DFT results

Crystal & Space group & System & observed & Theory & Remark & Result \\
\hline
MoTaS$_{2}$Se$_{2}$ & No. 187 & (0001)-plane biaxial strain: +2.4% & - & r2SCAN+D3(BJ) & without LO-TO splitting & highest optical phonon frequency at Γ 394 1/cm \\
Ga$_{2}$Al$_{2}$P$_{3}$As & No. 6 & uniaxial [100] strain of +0.8% & - & GGA-PBEsol & - & a-axis length 6.446 Å; lattice parameter b 3.880 Å; unit-cell parameter c 6.713 Å; ρ 3.573 g cm⁻³; mean nearest-neighbour distance 2.374 Å; shortest Ga nearest-neighbour distance 2.367 Å \\
In$_{2}$SrSbP & No. 186 & - & - & GGA-PBE & - & shear modulus (VRH average) 24.26 GPa; isotropic Young's modulus in the Voigt–Reuss–Hill (VRH) scheme 60.41 GPa; elastic stiffness coefficient c$_{11}$ 72.34 GPa; elastic stiffness coefficient c$_{12}$ 22.01 GPa; elastic stiffness coefficient c$_{13}$ 23.20 GPa; elastic stiffness coefficient c$_{33}$ 73.59 GPa \\
Na$_{8}$Mn$_{5}$O$_{10}$ (sodium manganese oxide) & No. 8 & - & - & r²SCAN & - & maximum atom-resolved spin moment 3.340 μ_B \\
GeSiO4 & Cmmm & -2% biaxial strain in the (001) plane & - & PET-OMat-S (machine-learned potential) & - & total energy per atom referenced to zero strain 9.134 meV/atom; direction-averaged in-plane stress σ$_{ip}$ (positive for tension) -8.721 GPa \\
Ga$_{5}$BAs$_{6}$ & No. 156 & (10-10)-plane biaxial strain: -3% & - & GFN1-xTB (tight binding) & - & total energy per atom referenced to zero strain 15.06 meV/atom; direction-averaged in-plane stress σ$_{ip}$ (positive for tension) -3.602 GPa \\
Cd$_{4}$SSe$_{2}$Te & No. 8 & uniaxial [010] strain of -2% & - & GGA-PBE & - & hole effective mass m$_{h}$* harmonically averaged over directions 0.141 m₀; total energy per atom referenced to zero strain 1.778 meV/atom; σ (uniaxial, tension positive) -0.901 GPa \\
WZ indium arsenide & - & (11-20)-plane biaxial strain: +0.5% & InAs (wurtzite, P63mc): band gap 0.48 eV (nanostructure, 10 K, polarized photocurrent spectroscopy) & GGA-PBEsol & - & calculated band gap 0.00 eV \\
In$_{2}$AlSb$_{3}$ (indium aluminum antimonide) & No. 156 & - & - & PET-OMAD-S+D3(BJ) (machine-learned potential) & - & V/N 31.5 A^3/atom \\
Y-Nb-Pt-Zn compound YNbPtZn & No. 6 & - & - & GGA-PBE & - & V/N 19.5 A^3/atom \\
2H-silicon & - & - & highest zone-centre phonon 516 cm⁻¹ (4-layer polytype, powder, Raman at room temperature) & PET-OMAD-S (machine-learned potential) & without LO-TO splitting & highest optical phonon frequency at Γ 500 1/cm \\
TaNb$_{4}$P$_{5}$ (tantalum niobium phosphide) & No. 166 & - & - & GGA-PBE & - & mean density of states in a window of roughly ±0.2 eV centred on E$_{F}$ 0.705 states/eV per atom \\
cubic cesium cadmium chloride & No. 221 & (001)-plane biaxial strain: +1% & unstrained CsCdCl3 (P63/mmc): refractive index 1.75 (at 589 nm, along c, grain immersion in white light) & GGA-PBEsol & - & frequency of the lowest Γ-point optical mode (negative values denote imaginary frequencies) 47.16 1/cm; direction-averaged optical dielectric constant 3.560; orientationally averaged refractive index in the long-wavelength limit 1.887; Δn (n$_{e}$ − n$_{o}$) 0.002 \\
SnSiO$_{4}$ & No. 3 & (010)-plane biaxial strain: +1.6% & - & rigid-ion Morse (force field) & - & V/N 15.1 A^3/atom \\
TiSnS$_{4}$ (titanium tin sulfide) & No. 12 & - & - & LDA & - & mean density of states in a window of roughly ±0.4 eV centred on E$_{F}$ 0.255 states/eV per atom \\
O3-sodium cobalt oxide & - & - & - & SCAN & - & hole effective mass m$_{h}$* harmonically averaged over directions 3.651 m₀ \\
Au2CuSn3 & C2/m & - & - & GGA-PBE & - & a-axis length 13.25 Å; lattice parameter b 4.357 Å; unit-cell parameter c 9.277 Å; ρ 10.10 g cm⁻³; mean nearest-neighbour distance 2.739 Å; β (conventional cell) 91.40 ° \\
In$_{2}$GaAl$_{2}$Sb$_{5}$ (indium gallium aluminum antimonide) & No. 8 & (001)-plane biaxial strain: -3% & - & r²SCAN & - & a-axis length 14.37 Å; lattice parameter b 4.333 Å; unit-cell parameter c 11.01 Å; ρ 5.254 g cm⁻³; mean nearest-neighbour distance 2.667 Å; shortest Al nearest-neighbour distance 2.629 Å \\
Al$_{2}$InBN$_{4}$ & No. 6 & - & - & PBE0 & - & calculated direct gap E$_{g}$,dir 3.904 eV \\
cobalt antimony sulfide & No. 198 & (001)-plane biaxial strain: -0.8% & unstrained CoSbS (Pbca): band gap 0.62 eV (single crystal, 10 K, absorption edge in optical conductivity) & GGA-PBEsol & - & calculated band gap 0.49 eV \\
LaFeSi (lanthanum iron silicide) & No. 129 & uniaxial [110] strain of -0.5% & - & GGA-PBEsol & - & mean density of states in a window of roughly ±0.2 eV centred on E$_{F}$ 0.893 states/eV per atom; total energy per atom referenced to zero strain 0.309 meV/atom; σ (uniaxial, tension positive) -0.995 GPa \\
NdMn$_{2}$Si$_{2}$ (neodymium manganese silicide) & No. 139 & - & ordered moment 2.83 μB (for Nd, 1.6 K, neutron diffraction) & GGA-PBEsol & - & mean density of states in a window of roughly ±0.2 eV centred on E$_{F}$ 1.547 states/eV per atom; spin polarisation of the electronic states near the Fermi level 57.16 %; maximum atom-resolved spin moment 2.855 μ_B \\
SnGeO4 & Cmmm & -0.5% biaxial strain in the (001) plane & - & PBE0@PBE & - & calculated band gap 3.55 eV \\
Mo-Fe compound MoFe & No. 65 & - & MoFe (P42/mnm): density 9 g/cm³ & GGA-PBEsol & - & a-axis length 3.130 Å; lattice parameter b 4.090 Å; unit-cell parameter c 4.124 Å; ρ 9.549 g cm⁻³; mean nearest-neighbour distance 2.575 Å \\